First-principles data

RhCu5 [R32] was studied in PET-OMat-S (machine-learned potential), where its cell volume per atom equals 12.3 Å^3/atom.
Within r2SCAN, Ir3Se2Te4 [C2/m] (-0.75% uniaxial strain along [100]) is found to have a cell volume per atom of 22.6 Å^3/atom.
BaSbH [P1] (-1.5% (010) biaxial strain) was studied in PBEsol, where its cell volume per atom equals 27.2 Å^3/atom.
ZrTlAl2 [P4/mmm] was studied in vdW-DF2, where its cell volume per atom equals 21.3 Å^3/atom.
Within rev-vdW-DF2, LaFCl₂ [P6₃/mmc] (+0.8% (0001) biaxial strain) is found to have a cell volume per atom of 24.2 Å^3/atom.
Within GFN1-xTB (tight binding), HfPd₇ [Fm3̄m] (under 1.5 GPa pressure) is found to have a cell volume per atom of 16.6 Å^3/atom.
In experiments on Sr2Ta2O7 (Cmc21), the volume is 13.84 Å³/atom (diffraction). Sr₂Ta₂O₇ [Cmc2₁] was studied in PBEsol, where its cell volume per atom equals 13.9 Å^3/atom.
Ga₄SiC₄ [P6₃mc] (+0.75% (0001) biaxial strain) was studied in MACE-MPA-0 (machine-learned potential), where its cell volume per atom equals 12.1 Å^3/atom.
Within r2SCAN, GaAl₃P₃Sb [R3m] is found to have a cell volume per atom of 22.5 Å^3/atom.
Experiment gives NpSi (Pnma) a volume of 21.18 Å³/atom (diffraction). Within PBEsol, NpSi [P21/m] (remark: doubtful: this method may have relaxed the cell to another structure than the given one) is found to have a cell volume per atom of 18.6 Å^3/atom.
Sn₂SeS₃ [Pmc2₁] was studied in PBEsol, where its cell volume per atom equals 22.4 Å^3/atom.
TlSbF6 [R-3] was studied in MS2, where its cell volume per atom equals 15.7 Å^3/atom.
Within MACE-MPA-0 (machine-learned potential), MgCd₂Zn₂O₅ [I4̄m2] (-0.8% (001) biaxial strain) is found to have a cell volume per atom of 14.0 Å^3/atom.
Within SevenNet-l3i5+D3(BJ) (machine-learned potential), Na₂H₄InO₄Cl [P4/nmm] is found to have a cell volume per atom of 13.1 Å^3/atom.
Within rev-vdW-DF2, CoBiS₃ [C2/m] is found to have a cell volume per atom of 21.7 Å^3/atom.
GeIn₂Te₄ [R3̄m] was studied in r2SCAN+rVV10, where its cell volume per atom equals 30.2 Å^3/atom.